- LaBi₂O₄Br [P4/mmm, tetragonal]: DFT-LDA E_f -2.32 eV per atom
- Mn2FeAl [F-43m]: r2SCAN meta-GGA magnetization M 2.27 Bohr magnetons per atom
- V [Im3̄m, cubic], uniaxial [111] strain of +0.75%: DFT-LDA bulk resistivity × MFP, c direction 3.387 10⁻¹⁶ Ω m²
- W₂RuAg [Cmmm, orthorhombic]: HISS calculated band gap 0.00 eV
- Ti4NbC4 [I4/m]: HSE06 hybrid DFT lowest zone-centre optic mode frequency (negative when imaginary) 182.3 cm⁻¹
- InGa4P5 [Imm2]: GAM mh* (harmonic average over directions) 0.276 m0
- Al₂O₃ [R3m, rhombohedral], (101̄0)-plane biaxial strain: +2.4%: PET-MAD-S 1.6+D3(BJ) (machine-learned potential) V/N 9.2 Å3/atom [observed: unstrained Al2O3 (R-3c): volume = 8.48 Å³/atom (diffraction)]
- Sr4Mn4Sn3Ge [I4mm]: r2SCAN meta-GGA (remark: not the ground state) magnetization M 1.58 Bohr magnetons per atom
- FeAl [Imma, orthorhombic]: TPSS electronic DOS in a window of about ±0.2 eV centered on the Fermi energy 0.754 states/eV per atom, Fermi velocity averaged over the Fermi surface 3.005 10⁵ m/s, near-EF spin polarization -50.94 %, maximum local spin moment 2.026 μB [observed: FeAl (Pm-3m): ordered moment = 0 μB (for Fe)]
- ZrRhPtPd [Pmmm, orthorhombic]: HSE06 hybrid DFT (remark: without LO-TO splitting) maximum zone-center phonon frequency (no LO-TO splitting) 207 cm⁻¹
- Tl₃H₂F [Immm, orthorhombic], at 1.5 GPa: optB88-vdW lowest zone-centre optic mode frequency (negative when imaginary) -801.4 cm⁻¹
- Cd4HgTe5 [Imm2]: GW (G0W0@r2SCAN) calculated minimum direct band gap 1.111 eV [observed: Cd4HgTe5 (alloy, F-43m): band gap = 1.05 eV (300 K, optical transmission)]
- BiSbF₆ [Amm2, orthorhombic]: HSE06+BSE binding energy of the lowest Q = 0 exciton 0.671 eV, lowest bright exciton energy 5.115 eV, index of refraction n at a wavelength of 589 nm accounting for electron-hole attraction 2.010
- In₅GaP₅Bi [Pmm2, orthorhombic]: PET-MAD-S 1.6 (machine-learned potential) K0 61 GPa
- CaAg₃Au₂ [Imm2, orthorhombic]: DFT-LDA (remark: doubtful: it includes the strain energy of another functional's geometry) E_f -0.29 eV per atom
- ZnInGaSe₄ [I4̄, tetragonal]: N12 (remark: doubtful) average ε∞ 7.506, orientationally averaged refractive index in the long-wavelength limit 2.740
- Ta₃In [P4/mmm, tetragonal]: HSE06 hybrid DFT K0 171 GPa
- SrInAs [P3m1]: MVS electron effective mass m* 0.39 m0
- Tl2SnCd2Te4 [C2/m], on the lattice of Tl2SnZn2Te4: optB88-vdW calculated band gap 0.36 eV
- Na₂HfSO₆ [R3̄, rhombohedral]: RPA@r2SCAN E_f -2.04 eV per atom
- AgIn5 [P-62m]: BEEF-vdW E_f 0.04 eV per atom
- LaVO4 [P4/nbm], at 1.5 GPa: SCAN+rVV10 enthalpy relative to the I41/amd phase 35.32 meV atom⁻¹
- K₂Cd₂F₄BrCl [I4mm, tetragonal]: SevenNet-0 (machine-learned potential) V/N 23.7 Å3/atom
- LiZrRhPb [F4̄3m, cubic]: DFT (PBEsol) lowest zone-centre optic mode frequency (negative when imaginary) 148.2 cm⁻¹, average ε∞ 19.57, orientationally averaged refractive index in the long-wavelength limit 4.423, birefringence n∥ − n⊥ relative to the optic axis 0.000